TiMo (space group Cmmm), -2.4% uniaxial strain along [010], other dimensions held by SevenNet-l3i5 (machine-learned potential) (remark: without LO-TO splitting) -> highest phonon wavenumber at q = 0 (without LO–TO splitting) 234 cm⁻¹
trigonal GaSbN$_2$ (space group P3m1, #156), pressure: 0.5 GPa by DFT (PBE) -> ρ$_{calc}$ 5.480 g/cm3, average nearest-neighbor distance 2.033 Å, mean bond length between the Sb site and its 4 nearest neighbours 2.440 Å
trigonal Ag$_2$PbHfO$_4$ (space group P$\bar{3}$m1, #164) by DFT (r2SCAN) -> calculated E$_{gap}$ 0.00 eV
Mo (molybdenum), initial structure: BCC by DFT (PBEsol) -> atomic volume 15.3 Å³/atom [experimental value: volume = 15.59 Å³/atom (diffraction)]